Computed values

MgZn4S5 [R3m], +3% biaxial strain in the (0001) plane / r2SCAN meta-GGA / ε<sub>s</sub> 9
TaZrHf<sub>2</sub>Se<sub>8</sub>, 2D sheet, uniaxially strained in-plane by +1%, normal to a shortest lattice vector / DFT (PBEsol) / cell parameter a 3.628 Å / cell parameter along the b axis 12.74 Å / avg. NN distance r<sub>NN</sub> 2.624 Å / thickness between the outermost atoms 3.223 Å / min. Ta–1NN distance 2.593 Å / distance from tantalum to the furthest atom in its first coordination sphere 2.601 Å
monoclinic Cu<sub>2</sub>GeSe<sub>3</sub> [Cm] / SevenNet-l3i5 (machine-learned potential) / enthalpy of formation -0.2 eV per atom [experiment: Cu2GeSe3 (Cc): formation enthalpy -173.9 kJ/mol (powder, 298 K, EMF with a solid Cu+ electrolyte)]
infinite-layer SrFeO2 [P4/mmm], spins ferromagnetic / optB88-vdW / DOS near E<sub>F</sub> (about ±0.4 eV) 0.478 states/eV per atom / spin polarization ratio near the Fermi energy -67.72 % / largest local magnetic moment (spin contribution) 2.929 Bohr magnetons [experiment: SrFeO2 (P4/mmm): ordered moment 3.6 μB (for Fe, at 10 K, by neutron diffraction, on a powder)]
monoclinic TiLuSi<sub>2</sub>O<sub>7</sub> [C2/c] / SevenNet-l3i5 (machine-learned potential) / bulk modulus 152 GPa
β-SnS [Cmcm], -1.2% uniaxial strain along [001] / DFT-LDA / V/N 23 Å3/atom [experiment: unstrained SnS (Pnma): volume 24.54 Å³/atom (diffraction)]
In4TeSeS2 [P3m1, trigonal] / MACE-MPA-0+D3(BJ) (machine-learned potential) / V/N 30 Å3/atom
BiSbI6, sheet / DFT (PBE) / reciprocal of the direction-averaged inverse hole effective mass 2.716 m₀
rhombohedral AlAg<sub>2</sub>Ba [R-3m] / DFT (PBEsol) / DOS near E<sub>F</sub> (about ±0.2 eV) 0.551 states/eV per atom / mean Fermi speed 5.765 10⁵ m/s
cubic NbWSrCsO<sub>6</sub> [F-43m] / r2SCAN meta-GGA / DOS near E<sub>F</sub> (about ±0.2 eV) 0.245 states/eV per atom
orthorhombic MoWV<sub>2</sub>S<sub>8</sub> [Pmm2] / PBE+D3(BJ) / cell parameter a 3.143 Å / cell parameter along the b axis 11.79 Å / length of lattice vector c 5.456 Å / density 5.240 g/cm³ / avg. NN distance r<sub>NN</sub> 2.353 Å / min. V–1NN distance 2.338 Å
monoclinic ZnCdMg<sub>2</sub>O<sub>4</sub> [Pm], biaxial ε<sub>∥</sub> = +1.6%, (001) plane / MACE-MPA-0 (machine-learned potential) / strain energy 2.983 meV/atom / average of the two in-plane principal stresses (tension taken as positive) 2.241 GPa
tetragonal Ga<sub>2</sub>MgGeN<sub>4</sub> [I-4], biaxial ε<sub>∥</sub> = +1.5%, (001) plane / DFT (PBEsol) / strain energy 3.581 meV/atom / average of the two in-plane principal stresses (tension taken as positive) 3.252 GPa
monoclinic SnGeSi<sub>10</sub> [Cm], (001) biaxial strain, ε<sub>∥</sub> = +2.4%, ε<sub>⊥</sub> = 0 / DFT (PBEsol) / calculated direct band gap 0.342 eV
zinc-blende PbSe / GW (G0W0 from PBEsol) / calculated direct band gap 1.590 eV [experiment: PbSe (rocksalt, Fm-3m): smallest direct gap 0.29 eV (300 K, direct)]
orthorhombic PtTiSi<sub>2</sub> [Pmmm], -3.6% [010] uniaxial strain / PET-OMat-S (machine-learned potential) / V/N 15 Å3/atom